AM05 gives tetragonal NbP (I41md) a C44 of 107.8 GPa, an isotropic Poisson ratio (VRH) of 0.266, a speed of sound (longitudinal, polycrystalline) of 7.343 km s⁻¹, a polycrystalline transverse sound velocity of 4.146 km s⁻¹ and an elastic Debye temperature θD of 550.3 K. In experiments on NbP (I41md), the C44 is 109 GPa (tetragonal non-centrosymmetric, single crystal, 77 K, ultrasound pulse-echo).
PBE+U predicts that tetragonal Ga7NiLaEu (P4mm) has an atomic volume of 20.0 A^3/atom.
LDA predicts that trigonal ordered W0.5Mo0.5N (P3m1) (P3m1-ordered, unlike-pair fraction 12%) has an atomic volume of 9.8 A^3/atom.
r²SCAN+rVV10 predicts that GaNbSe4 (P2/m) (remark: doubtful: it includes the strain energy of another functional's geometry) has an E_form of -0.63 eV atom⁻¹.
GGA-PBE gives tetragonal TiZr2HfO8 (I-4) ((110)-plane biaxial strain: +1.5%) an atomic volume of 11.3 A^3/atom.
SevenNet-l3i5 (machine-learned potential) gives monoclinic FeRuBi2O6 (C2/m) an atomic volume of 13.0 A^3/atom.
GGA-PBE predicts that Ti5C2N3 (I4/mmm) (+3% uniaxial strain along [001]) has an a of 3.011 Å, a unit cell dimension c of 22.07 Å, a density of 5.069 g/cc, a mean distance to the closest neighbouring atom of 2.129 Å, a minimum first-shell distance around C of 2.129 Å and a maximum distance from C to its first-shell neighbors of 2.212 Å.
HSE predicts that triclinic TiCoLi2O4 (P1) (ordered variant in Cm) has a largest local spin magnetic moment μ_spin of 2.588 μB.
PBE+D3(BJ) gives InGaPAs (Pmm2) (+1% biaxial strain in the (100) plane, other dimensions held) an energy relative to the unstrained structure of 2.477 meV/atom and an average in-plane stress (tensile positive) of 1.582 GPa.
LAK gives Fe2CoMn (R-3m) a net magnetization of 2.49 Bohr magnetons per atom.
r²SCAN gives orthorhombic Ga2InAs3 (Imm2) (at p = 2 GPa) an atomic volume of 23.9 A^3/atom.
PET-OMat-S (machine-learned potential) gives gamma-CuBr (F-43m) a speed of sound (longitudinal, polycrystalline) of 3.460 km s⁻¹, a polycrystalline transverse sound velocity of 1.556 km s⁻¹ and an elastic Debye temperature θD of 183.3 K. Measurements on CuBr (F-43m) find a longitudinal speed of sound of 3.33 km/s (single crystal, low temperature, resonant Brillouin scattering) and a Debye temperature of 207 K (300 K).